{"compound": "HfN₄W₂", "space_group": "Pmc2₁", "method": "HSE06", "calculated band gap [eV]": 0.4}
{"compound": "Sb2SeS2", "space_group": "Pnma", "experiment": "Sb2SeS2 (alloy, Pnma): band gap 1.42 eV (film, optical transmission)", "method": "r2SCAN+rVV10", "calculated band gap [eV]": 1.2}
{"compound": "Zn4In2As3I5", "space_group": "Cmm2", "method": "DD-r2SCANH with spin-orbit coupling", "calculated band gap [eV]": 2.1}
{"compound": "Ca₃Ge₄Th", "space_group": "Pmm2", "method": "r2SCAN", "calculated band gap [eV]": 0.0}
{"compound": "IrAsS", "space_group": "R3m", "method": "r2SCAN+D4", "calculated band gap [eV]": 0.8}
{"compound": "Cu₂S₄SbTl", "space_group": "Ama2", "method": "DD-r2SCANH with spin-orbit coupling", "calculated band gap [eV]": 1.9}
{"compound": "K₄MgS₃", "space_group": "C2/m", "method": "HSE06", "calculated band gap [eV]": 3.4}
{"compound": "Ga₄Ge₁₂K₄Si₇", "space_group": "P4̄3n", "method": "HSE06", "calculated band gap [eV]": 1.1}
{"compound": "AlN₂Sc", "space_group": "Pna2₁", "method": "HSEsol", "calculated band gap [eV]": 3.9}
{"compound": "AgGaNa₃O₄V", "space_group": "R3m", "method": "r2SCAN", "calculated band gap [eV]": 0.0}
{"compound": "BaMg₂O₇Si₂", "space_group": "Cmcm", "method": "HSE06", "calculated band gap [eV]": 6.1}
{"compound": "GaKTe₂", "space_group": "C2/c", "method": "HSE06", "calculated band gap [eV]": 2.1}